BaMoO4 (barium molybdate) (Cmcm, no. 63); HSE06 hybrid DFT; calculated minimum direct energy gap 5.533 eV; vs expt.: BaMoO4 (scheelite, I41/a): optical gap = 4.5 eV (powder, ball-milled 5 h at 500 rpm, crystallite size 24 nm, UV-Vis absorption)
wurtzite cadmium selenide, at a pressure of 2 GPa; HSE06 hybrid DFT; calculated minimum direct energy gap 1.652 eV; vs expt.: CdSe (α, P63mc) at ambient pressure: band gap = 1.74 eV (298 K)
MgCdO2 (I-42d, no. 122); HSE06 hybrid DFT; calculated minimum direct energy gap 2.670 eV
MgZn3S4 (P-43m, no. 215), at the lattice parameters of Zn3CdS4; DD-RSH-CAM; calculated minimum direct energy gap 4.165 eV; vs expt.: Zn0.75Mg0.25S (alloy, P63mc): band gap = 3.95 eV (film, 300 K, optical transmission)
gamma-silicon nitride (Fd-3m, no. 227), +4.5% [111] uniaxial strain; DD-r2SCANH; calculated minimum direct energy gap 4.899 eV; vs expt.: unstrained Si3N4 (γ, spinel, Fd-3m): band gap = 5.05 eV (direct)
CsKRb2Na4Te4 (I4mm, no. 107); HSE06 hybrid DFT; calculated minimum direct energy gap 2.792 eV
Hg4BeSe2Te3 (Imm2, no. 44); HSE06 hybrid DFT; calculated minimum direct energy gap 0.188 eV
K3P (P63/mmc), +3.6% biaxial strain in the (0001) plane, other dimensions held; HSE06 hybrid DFT; calculated minimum direct energy gap 0.708 eV
Sc2ZnSnO6 (R3, no. 146), -2% [0001] uniaxial strain; DFT (PBEsol); calculated minimum direct energy gap 3.106 eV
ScInN2 (Pmma, no. 51); rev-vdW-DF2; calculated minimum direct energy gap 0.991 eV
MgCdZn2O4 (Cmmm, no. 65), shear strain of +1.5% between the [010] and [001] directions; DD-RSH-CAM (remark: doubtful: differences from other cells or methods may come from unequal k-meshes, smearings or other settings); calculated minimum direct energy gap 3.573 eV
SrClBr (R-3m, no. 166), +0.5% equibiaxial strain in (11-20); DFT-LDA; calculated minimum direct energy gap 4.541 eV
LiAgAl2S4 (I-4, no. 82), at the lattice parameters of LiAgAl2Se4; HSE06 hybrid DFT; calculated minimum direct energy gap 3.561 eV
ScInSb2S6 (R3m, no. 160), (0001) in-plane biaxial strain of +3%, no out-of-plane cell relaxation; HSE06 hybrid DFT; calculated minimum direct energy gap 1.235 eV
Tl2HSeBr (P21/m, no. 11), -1.2% equibiaxial strain in (001); r2SCAN meta-GGA; calculated minimum direct energy gap 2.045 eV
LaOH (R-3m), on the lattice of AcOH; DFT-LDA; calculated minimum direct energy gap 3.107 eV
La2Ga2TeSe3 (Pm, no. 6); vdW-DF2; calculated minimum direct energy gap 1.019 eV
primitive-mixed CuAu CZTS, (001) in-plane biaxial strain of -3.6%, no out-of-plane cell relaxation; HSEsol; calculated minimum direct energy gap 1.350 eV; ΔE vs. the undeformed cell 32.34 meV atom⁻¹; average in-plane stress (σ_xx + σ_yy)/2 (tensile > 0) -7.606 GPa
BaSr3Mg2As4 (Cm, no. 8), +0.75% [001] uniaxial strain; DD-r2SCANH; calculated minimum direct energy gap 2.026 eV
rock-salt NaCl (Fm-3m), +1.6% biaxial strain in the (110) plane; QSGW; calculated minimum direct energy gap 9.259 eV; vs expt.: unstrained NaCl (rock salt, Fm-3m): band gap = 8.75 eV (mostly low-temperature values)
CsK2Br3 (Immm); HSE06 hybrid DFT; calculated minimum direct energy gap 5.442 eV; harmonic average of the effective mass of holes over crystal directions 1.494 m_0
In2S3 (indium sulfide) (C2/m, no. 12); HSE06 hybrid DFT; calculated minimum direct energy gap 1.864 eV; vs expt.: In2S3 (β, I41/amd): smallest direct gap = 2.0 eV (300 K, optical)
LiPF6 (Fm-3m); HSE06 hybrid DFT; calculated minimum direct energy gap 10.35 eV
Ba2ScNbO6 (C2/m, no. 12), at the lattice parameters of Sr2ScNbO6; DFT-LDA; calculated minimum direct energy gap 2.769 eV